Computed values

r2SCAN predicts that WMoCSi (space group P3m1, trigonal) has a ρ_0λ within the basal plane of 20.84 10⁻¹⁶ Ω m² and a ρλ along the c-axis of 11.28 10⁻¹⁶ Ω m².
PBEsol gives B3PAsSb (space group Imm2, orthorhombic) a K_0 of 135 GPa.
PBEsol gives rhombohedral Sb (space group R-3m) (+2% biaxial strain in the (0001) plane, other dimensions held) a strain energy of 9.134 meV atom⁻¹ and an average in-plane stress (tensile positive) of 2.369 GPa.
PET-OMat-S (machine-learned potential) gives cubic Na2S an average volume per atom of 24 A^3/atom. As measured, it has a volume of 23.39 Å³/atom (diffraction).